First-principles data

Sr4Ag3Sn in No. 25 / r²SCAN / volume 32.7 Å³/atom
Sr2Cr3O5 in No. 65 / r²SCAN / volume 14.1 Å³/atom
BaCuMnTe3 in P21/m / GGA-PBEsol / volume 27.6 Å³/atom
Pb4Sb6S13 in No. 1 / rVV10 / volume 26.2 Å³/atom [experimental value: volume 25.01 Å³/atom (diffraction)]
aluminum telluride in No. 109, +3.6% uniaxial strain parallel to [110] / r²SCAN / volume 36.2 Å³/atom
NaCl-type magnesium telluride / HSE / volume 26.0 Å³/atom [experimental value: MgTe (P63mc): volume 33.00 Å³/atom (diffraction)]
HfZr4N5 in I4/mmm / PET-OMat-S (machine-learned potential) / volume 12.0 Å³/atom
MgLa2CrO6 in No. 148, under biaxial strain of -0.8% in the (0001) plane / GGA-PBEsol / volume 11.4 Å³/atom
ordered LiAlSe0.5S1.5 in No. 1 / HSE / volume 20.5 Å³/atom
SrBi2O4 in No. 166 / rev-vdW-DF2 / volume 19.5 Å³/atom
Zr2CrWTa4C8 in No. 2, under biaxial strain of -3% in the (001) plane / MACE-MPA-0 (machine-learned potential) / volume 10.8 Å³/atom
C9H11NO3 in No. 1 / optPBE-vdW / volume 9.3 Å³/atom [experimental value: volume 9.32 Å³/atom (173 K, diffraction)]